Calculated properties

Sr15Cu8ZnIr8O48 (P1, triclinic) / r2SCAN+U / maximum on-site magnetic moment: 1.12 Bohr magnetons / saturation magnetisation μ_0M_s: 0.00 T / lowest energy among non-FM spin configurations, referenced to FM: -31 meV per magnetic atom
NbNi31 (I4/mmm, tetragonal) / r²SCAN / maximum on-site magnetic moment: 0.90 Bohr magnetons / saturation magnetisation μ_0M_s: 0.71 T / abs(P(E_F)): 71 % / lowest energy among non-FM spin configurations, referenced to FM: 23 meV per magnetic atom
Pu2Tl3 (I4/mmm, tetragonal) / r²SCAN / maximum on-site magnetic moment: 5.58 Bohr magnetons / saturation magnetisation μ_0M_s: 0.00 T / abs(P(E_F)): 0.00 % / lowest energy among non-FM spin configurations, referenced to FM: -36 meV per magnetic atom
Gd3AlO6 (Cmc21, orthorhombic) / r²SCAN (remark: the magnetic order is undecided) / maximum on-site magnetic moment: 6.86 Bohr magnetons / saturation magnetisation μ_0M_s: 0.60 T / lowest energy among non-FM spin configurations, referenced to FM: -3 meV per magnetic atom
Ni5Be3 (P4/mmm, tetragonal) / r²SCAN (remark: the magnetic order is undecided) / maximum on-site magnetic moment: 0.22 Bohr magnetons / saturation magnetisation μ_0M_s: 0.00 T / abs(P(E_F)): 0.00 % / lowest energy among non-FM spin configurations, referenced to FM: -2 meV per magnetic atom
SrFeIrO6 (P312, trigonal) / HSE (remark: the magnetic order is undecided) / maximum on-site magnetic moment: 2.61 Bohr magnetons / saturation magnetisation μ_0M_s: 0.00 T / lowest energy among non-FM spin configurations, referenced to FM: -1 meV per magnetic atom
Zn2FeTi2Sb(PO4)6 (P1) / r2SCAN+U (remark: the magnetic order is undecided) / maximum on-site magnetic moment: 3.44 Bohr magnetons / saturation magnetisation μ_0M_s: 0.13 T / lowest energy among non-FM spin configurations, referenced to FM: 0.0 meV per magnetic atom
Mn3Zn5 (Cmmm, orthorhombic) / r2SCAN+rVV10 (remark: the magnetic order is undecided) / maximum on-site magnetic moment: 3.70 Bohr magnetons / saturation magnetisation μ_0M_s: 0.39 T / abs(P(E_F)): 12 % / lowest energy among non-FM spin configurations, referenced to FM: -7 meV per magnetic atom
Pd7Cu (Fm-3m) / r²SCAN (remark: the magnetic order is undecided) / maximum on-site magnetic moment: 0.27 Bohr magnetons / saturation magnetisation μ_0M_s: 0.18 T / abs(P(E_F)): 25 % / lowest energy among non-FM spin configurations, referenced to FM: 4 meV per magnetic atom
Nb3WSe8 (Cm) / r2SCAN+rVV10 (remark: the magnetic order is undecided) / maximum on-site magnetic moment: 0.47 Bohr magnetons / saturation magnetisation μ_0M_s: 0.04 T / abs(P(E_F)): 90 % / lowest energy among non-FM spin configurations, referenced to FM: 1 meV per magnetic atom
Ti2Si2O7 (C2/m, monoclinic) / PBE0 / maximum on-site magnetic moment: 0.71 Bohr magnetons / saturation magnetisation μ_0M_s: 0.00 T / lowest energy among non-FM spin configurations, referenced to FM: -6 meV per magnetic atom
VSCl (C2/m, monoclinic) / r2SCAN+D4 / maximum on-site magnetic moment: 1.72 Bohr magnetons / saturation magnetisation μ_0M_s: 0.38 T / lowest energy among non-FM spin configurations, referenced to FM: 2 meV per magnetic atom
HfTiRe (P4/nmm, tetragonal) / r²SCAN (remark: the magnetic order is undecided) / maximum on-site magnetic moment: 0.48 Bohr magnetons / saturation magnetisation μ_0M_s: 0.26 T / abs(P(E_F)): 37 % / lowest energy among non-FM spin configurations, referenced to FM: 2 meV per magnetic atom
Ba3CaIr2O9 (P-3m1, trigonal) / r²SCAN (remark: the magnetic order is undecided) / maximum on-site magnetic moment: 0.80 Bohr magnetons / saturation magnetisation μ_0M_s: 0.00 T / abs(P(E_F)): 0.00 % / lowest energy among non-FM spin configurations, referenced to FM: -1 meV per magnetic atom
RhHf7(P2O7)8 (P1, triclinic) / r2SCAN0 (remark: the magnetic order is undecided) / maximum on-site magnetic moment: 0.58 Bohr magnetons / saturation magnetisation μ_0M_s: 0.01 T
Ti6In2N (P4/mmm, tetragonal) / r²SCAN (remark: the magnetic order is undecided) / maximum on-site magnetic moment: 1.07 Bohr magnetons / saturation magnetisation μ_0M_s: 0.38 T / abs(P(E_F)): 2 % / lowest energy among non-FM spin configurations, referenced to FM: 2 meV per magnetic atom
Fe5Zn3 (Cmmm) / r²SCAN / maximum on-site magnetic moment: 2.81 Bohr magnetons / saturation magnetisation μ_0M_s: 1.52 T / abs(P(E_F)): 52 % / lowest energy among non-FM spin configurations, referenced to FM: 108 meV per magnetic atom
La5Ta2O12 (C2/m) / r²SCAN / maximum on-site magnetic moment: 0.16 Bohr magnetons / saturation magnetisation μ_0M_s: 0.00 T / lowest energy among non-FM spin configurations, referenced to FM: -9 meV per magnetic atom
Gd(OH)S (P21/m, monoclinic) / r²SCAN / maximum on-site magnetic moment: 6.89 Bohr magnetons / saturation magnetisation μ_0M_s: 0.00 T / lowest energy among non-FM spin configurations, referenced to FM: -3 meV per magnetic atom
K2BaMnV2O8 (P-3m1, trigonal) / r2SCAN+U (remark: the magnetic order is undecided) / maximum on-site magnetic moment: 4.23 Bohr magnetons / saturation magnetisation μ_0M_s: 0.28 T / lowest energy among non-FM spin configurations, referenced to FM: 0.0 meV per magnetic atom
Sr3ZnV12O32 (Cm, monoclinic) / HSE (remark: the magnetic order is undecided) / maximum on-site magnetic moment: 0.76 Bohr magnetons / saturation magnetisation μ_0M_s: 0.07 T / lowest energy among non-FM spin configurations, referenced to FM: 0.0 meV per magnetic atom
ZrFe6Ge6 (P6/mmm, hexagonal) / r²SCAN / maximum on-site magnetic moment: 2.54 Bohr magnetons / saturation magnetisation μ_0M_s: 0.00 T / abs(P(E_F)): 0.00 % / lowest energy among non-FM spin configurations, referenced to FM: -33 meV per magnetic atom; vs lab value: ordered moment 1.96 μB (for Fe, 2 K, powder neutron diffraction)
U2Ir3Ga (P63/mmc) / r²SCAN / maximum on-site magnetic moment: 1.67 Bohr magnetons / saturation magnetisation μ_0M_s: 0.43 T / abs(P(E_F)): 25 % / lowest energy among non-FM spin configurations, referenced to FM: 11 meV per magnetic atom
Hf2TaMn3 (P63/mmc, hexagonal) / r²SCAN / maximum on-site magnetic moment: 2.87 Bohr magnetons / saturation magnetisation μ_0M_s: 0.00 T / abs(P(E_F)): 0.00 % / lowest energy among non-FM spin configurations, referenced to FM: -45 meV per magnetic atom